C3H4I2O2 (P21/c): theory against experiment

Volume. Calculations give 16.95 Å³/atom with HSE06+D3, 16.42 Å³/atom with r2SCAN+D3(BJ)-ATM, 16 Å³/atom with rVV10 and 16.28 Å³/atom with r2SCAN+D3(BJ). Measurements give 16.35 Å³/atom (130 K, diffraction).